Simulation summary

Task: estimate the DFT (PBEsol) result for NbTa$_{3}$N$_{4}$O$_{4}$ (Cm, no. 8).
Answer: mean electron effective mass 1.50 m_e

Task: estimate the PET-OMat-S (machine-learned potential) result for Ni$_{2}$CoRuSi$_{8}$ (Cm, no. 8).
Answer: bulk modulus 157 GPa

Q: What does DFT (PBEsol) give for VTi$_{2}$HfSe$_{8}$ (Pmmm, no. 47)?
A: The density of states within about 0.4 eV of the Fermi level is 0.453 states/eV per atom, the spin polarisation near the Fermi level is 48.52 % and the largest spin moment on one atom is 1.300 μB.

Q: What does DFT (PBE) give for MoWSb$_{2}$ (P$\bar{6}$m2, no. 187)?
A: The volume is 20.0 Å³/atom.

Task: estimate the PW91 result for a free-standing 2D crystal of MoWO$_{6}$ (biaxially strained in plane by +1.6%) (remark: doubtful: the gap is so narrow that the bands may be crossed or inverted).
Answer: calculated smallest direct gap 0.830 eV

Task: estimate the PET-OMat-S (machine-learned potential) result for Cd$_{2}$Pd$_{2}$Y$_{3}$Li (R$\bar{3}$m, no. 166).
Answer: lowest optical phonon at the zone centre (negative if imaginary) 48.63 cm⁻¹

Q: What does DFT (PBE) give for InMn$_{2}$BiO$_{6}$ (R3, no. 146)?
A: The density is 7.280 g/cm³, the mean distance to the nearest neighbour is 2.061 Å, the lattice constant a is 5.455 Å and the lattice constant c is 14.06 Å.

Task: estimate the DFT (PBE) result for CuCo$_{5}$Ru (P$\bar{6}$m2, no. 187) ([0001], [1$\bar{1}$00] shear strain component = +1.2%).
Answer: density of states within about 0.4 eV of the Fermi level 1.073 states/eV per atom, spin polarisation near the Fermi level -37.54 %, largest spin moment on one atom 1.659 μB, energy relative to the unstrained cell 0.391 meV/atom and shear stress 0.909 GPa

Q: What does PBE+D3(BJ) give for rock-salt LaAs (Fm-3m) (-3.6% biaxial strain in the (001) plane)?
A: The lowest optical phonon at the zone centre (negative if imaginary) is 109.1 cm⁻¹.

Q: What does DFT-LDA give for GeSi$_{3}$O$_{8}$ (Pmmm, no. 47) (at a pressure of 10 GPa)?
A: The calculated smallest direct gap is 4.323 eV.

Task: estimate the DFT (PBEsol) result for GeSiCSn (Pmm2, no. 25).
Answer: volume 17.9 Å³/atom

Task: estimate the DFT (PBE) result for LiNa$_{7}$B$_{4}$O$_{10}$ (P1, no. 1).
Answer: mean electron effective mass 0.54 m_e

Task: estimate the DFT (PBE) result for Zn$_{3}$Hg$_{3}$Mg$_{2}$S$_{8}$ (P3m1, no. 156) (biaxial ε$_{∥}$ = +1%, (0001) plane).
Answer: energy relative to the unstrained cell 1.245 meV/atom and mean in-plane stress, positive in tension 0.931 GPa

Task: estimate the DFT (PBEsol) result for LiYSi (P$\bar{6}$2m, no. 189).
Answer: formation energy -0.64 eV/atom

Task: estimate the DFT (PBE) result for a free-standing 2D crystal of ReMoSe$_{4}$ (uniaxial strain of +1.6% in the sheet plane, transverse to the shortest primitive vector, no Poisson relaxation).
Answer: work function 4.38 eV

Task: estimate the SevenNet-0 (machine-learned potential) result for MgZn3S4 (Pmm2) (+2% biaxial strain in the (001) plane).
Answer: volume 21.3 Å³/atom

Q: What does PET-OMAD-S (machine-learned potential) give for Si$_{4}$CGe$_{3}$ (Amm2, no. 38) (+3% [100] uniaxial strain)?
A: The volume is 18.3 Å³/atom.

Q: What does MACE-MPA-0 (machine-learned potential) give for CoCuAl2 (P4/mmm)?
A: The bulk modulus is 157 GPa.

Task: estimate the PET-OMat-S (machine-learned potential) result for W$_{3}$HfSi$_{3}$Ge (Pm, no. 6).
Answer: shear modulus (Hill average) 90.61 GPa and Young's modulus (Hill average) 235.6 GPa

When unstrained TlMnF3 (Pm-3m) is measured, the ordered moment is 4.9 μB (for Mn, neutron powder diffraction).
Task: estimate the DFT-LDA result for TlMnF3 (Pm-3m) (+2.25% uniaxial strain along [001]).
Answer: hole mass (harmonic mean over directions) 3.019 m_e and largest spin moment on one atom 4.768 μB

As measured, unstrained TiO2 (rutile, P42/mnm) has a highest zone-centre phonon of 826 cm⁻¹ (single crystal, B2g mode).
Q: What does r2SCAN meta-GGA give for brookite TiO$_{2}$ (biaxial ε$_{∥}$ = +3%, (100) plane) (remark: without LO-TO splitting)?
A: The highest zone-center phonon frequency is 819 cm-1.

Experiment gives Si (Fd-3m) a density of 2328 kg/m³ (300 K, n-type).
Task: estimate the DFT (PBEsol) result for Si (C2/m, no. 12) (+2.4% [100] uniaxial strain).
Answer: lattice constant a 14.13 Å, lattice constant b 3.833 Å, lattice constant c 6.284 Å, density 2.209 g/cm³, mean distance to the nearest neighbour 2.341 Å and shortest distance from Si to its first shell of neighbours 2.312 Å

Q: What does DFT (PBEsol) give for Cu3Au-type PbPt$_{3}$?
A: The lowest optical phonon at the zone centre (negative if imaginary) is 84.92 cm⁻¹.

Q: What does DFT (PBE) give for rutile-type WO$_{2}$?
A: The density of states within about 0.2 eV of the Fermi level is 0.252 states/eV per atom.